DFT results

We ran r²SCAN on trigonal TaMo2CN2 [P3m1, No. 156] and found that its formation energy per atom is -0.61 eV per atom.

We ran r²SCAN on cubic K [Im-3m, No. 229] (uniaxial strain ∥ [110]: +1%) and found that its DOS within ~0.2 eV of E_F is 0.701 states/eV per atom, its mean Fermi speed is 8.984 10⁵ m/s, its ħω_p (directional average) is 4.249 eV, its (ρλ)_avg over directions is 22.86 10⁻¹⁶ Ω m², its energy relative to the unstrained structure is -0.265 meV/atom and its uniaxial stress σ (positive in tension) is -0.024 GPa. When unstrained K (Im-3m) is measured, the plasma energy is 3.94 eV (from optical plasma edge, core polarisation neglected).

When cubic LiGa [Fd-3m, No. 227] (-1% (001) biaxial strain) is calculated with GGA-PBE, the wavenumber of the lowest-lying optical phonon at the Brillouin zone centre (negative if imaginary) is 165.1 cm-1.

We ran GGA-PBE on rock-salt CaTe [Fm-3m] and found that its VRH Poisson's ratio is 0.237, its isotropic aggregate V_P is 4.022 km s⁻¹, its transverse sound velocity v_t of the polycrystalline aggregate is 2.361 km s⁻¹ and its Debye temperature derived from elastic moduli is 243.8 K.

We ran GGA-PBEsol on hexagonal AlRu [P6_3/mmc, No. 194] (in the unit cell of AlCu) and found that its (ρλ)_avg over directions is 6.660 10⁻¹⁶ Ω m², its product of resistivity and electron mean free path in the ab plane is 9.332 10⁻¹⁶ Ω m², its ρ_0λ along c is 4.235 10⁻¹⁶ Ω m², its VRH Poisson's ratio is 0.294, its isotropic aggregate V_P is 7.091 km s⁻¹ and its transverse sound velocity v_t of the polycrystalline aggregate is 3.833 km s⁻¹. Measurements on unstrained AlRu (Pm-3m) find a Poisson's ratio of 0.28 (polycrystal, experimental column of Table 8).

We ran GW (G0W0@LDA) on tetragonal GeSi3 [P-4m2, No. 115] and found that its calculated energy band gap is 0.78 eV.

We ran HSEsol on wurtzite CdSe [P63mc] and found that its calculated smallest valence-to-conduction band gap at the same k-point is 1.478 eV. In the lab, it shows a band gap of 1.74 eV (α, 298 K).

We ran GGA-PBEsol on KZnSb [P-6m2] and found that its calculated smallest valence-to-conduction band gap at the same k-point is 0.616 eV.

We ran PBE+D3(BJ) on fluorite-type HgF2 and found that its mean atomic volume is 14.6 Å3/atom. Experiment gives it a volume of 14.17 Å³/atom (diffraction).

When cubic Pd [Fm-3m, No. 225] (at 8 GPa) is calculated with GGA-PBEsol, the DOS within ~0.2 eV of E_F is 2.050 states/eV per atom, the mean Fermi speed is 3.103 10⁵ m/s, the ħω_p (directional average) is 7.749 eV and the (ρλ)_avg over directions is 3.933 10⁻¹⁶ Ω m². As measured, Pd (Fm-3m) at ambient pressure has a plasma energy of 5.67 eV (from infrared Drude fit, optical).

When cubic K3Bi [Fm-3m] (at 0.5 GPa) is calculated with GGA-PBEsol (remark: without LO-TO splitting), the highest optical phonon frequency at Γ is 116 cm-1.

We ran GGA-PBEsol on Ti2GaC MAX phase and found that its mean atomic volume is 13.3 Å3/atom.

When CsCl-type TaW (1/1 SL) is calculated with DFT-LDA, the DOS within ~0.4 eV of E_F is 0.634 states/eV per atom, the ħω_p (directional average) is 8.417 eV and the (ρλ)_avg over directions is 6.463 10⁻¹⁶ Ω m².

We ran GGA-PBEsol on 3C-SiC [F-43m] (-1% uniaxial strain along [001]) and found that its m_e* is 0.29 m0. When unstrained SiC (zincblende, F-43m) is measured, the electron mass is 0.31 m_e.

We ran r²SCAN on monoclinic GeO2 [Cc, No. 9] and found that its mean atomic volume is 16.2 Å3/atom. In experiments on GeO2 (P42/mnm), the volume is 9.22 Å³/atom (diffraction).

We ran r²SCAN on ZnIn2 [Fm-3m] and found that its mean atomic volume is 23.3 Å3/atom.

We ran PET-OMAD-S (machine-learned potential) on cubic CaAg3 [Pm-3m, No. 221] and found that its formation energy per atom is -0.12 eV per atom.

When TiSi3C4 [P-4m2] (-1% biaxial strain in the (001) plane) is calculated with r²SCAN, the calculated smallest valence-to-conduction band gap at the same k-point is 1.645 eV.

We ran PET-OMAD-S (machine-learned potential) on alpha-B6O and found that its mean atomic volume is 7.3 Å3/atom. When it is measured, the volume is 7.37 Å³/atom (diffraction).

When rock-salt LiBr [Fm-3m, No. 225] is calculated with GGA-PBEsol, the VRH Poisson's ratio is 0.230, the isotropic aggregate V_P is 3.869 km s⁻¹, the transverse sound velocity v_t of the polycrystalline aggregate is 2.292 km s⁻¹ and the Debye temperature derived from elastic moduli is 279.4 K. In experiments on LiBr (Fm-3m), the Poisson's ratio is 0.256 (298 K, isotropic value quoted from compiled elastic data), the longitudinal speed of sound is 3.621 km/s (isotropic speed), the transverse speed of sound is 2.072 km/s (isotropic speed) and the Debye temperature is 249 K (NaCl structure, 298 K, from elastic constants, from room-temperature elastic constants).

We ran r²SCAN+rVV10 on hexagonal close-packed Os and found that its B_0 is 445 GPa. Experiment gives it a bulk modulus of 389 GPa (hcp, powder, 298 K, isothermal, third-order Birch-Murnaghan fit, quasi-hydrostatic, X-ray diffraction).

We ran PET-OMAD-S (machine-learned potential) on YCu [Pm-3m] (remark: without LO-TO splitting) and found that its highest optical phonon frequency at Γ is 145 cm-1.

When trigonal WMo2 [P-3m1, No. 164] is calculated with GGA-PBEsol, the room-temperature resistivity is 5.4 μΩ·cm.

When delafossite YCuO2 [R-3m] is calculated with GGA-PBEsol (remark: doubtful), the direction-averaged CLTE at 300 K is 1.281 ppm/K.

We ran AM05 on hexagonal Zr2RuB [P6_3/mmc, No. 194] and found that its DOS within ~0.2 eV of E_F is 0.850 states/eV per atom.

When rock-salt ScN [Fm-3m] (+2.25% biaxial strain in the (001) plane, other dimensions held) is calculated with r²SCAN, the wavenumber of the lowest-lying optical phonon at the Brillouin zone centre (negative if imaginary) is 231.1 cm-1.

When trigonal GaB2P3 [P3m1, No. 156] is calculated with GGA-PBEsol, the elastic tensor component C44 is 77.54 GPa, the VRH Poisson's ratio is 0.221, the empirical-model Hv is 12.77 GPa, the isotropic aggregate V_P is 8.086 km s⁻¹, the transverse sound velocity v_t of the polycrystalline aggregate is 4.841 km s⁻¹ and the Debye temperature derived from elastic moduli is 659.6 K.

We ran r²SCAN on hcp Cd [P63/mmc] (at 1 GPa) and found that its mean atomic volume is 21.6 Å3/atom. Experimentally, Cd (P63/mmc) at ambient pressure has a volume of 21.59 Å³/atom (diffraction).

When TaNb2 [I4/mmm] is calculated with MACE-MPA-0 (machine-learned potential), the formation energy per atom is 0.00 eV per atom.

We ran GLLB-SC on cubic ZnTe (uniaxial strain ∥ [111]: +3%) and found that its calculated energy band gap is 1.85 eV. In the lab, unstrained ZnTe (cubic, F-43m) shows a band gap of 2.25 eV (300 K).

When rhombohedral CdZrO3 [R-3, No. 148] is calculated with DFT-LDA, the B_0 is 164 GPa.

We ran GGA-PBE on trigonal Zn2SSe [P3m1, No. 156] (+1.6% (0001) biaxial strain) and found that its calculated smallest valence-to-conduction band gap at the same k-point is 1.381 eV.